Simulation summary

wurtzite ZnS, under biaxial strain of +3% in the (0001) plane; PBEsol+D3(BJ); hole effective mass mh* harmonically averaged over directions 0.377 mₑ; E_strain 16.17 meV per atom; direction-averaged in-plane stress σip (positive for tension) 4.495 GPa; vs measured: unstrained ZnS (P63mc): hole mass 0.49 m_e (in the basal plane, top)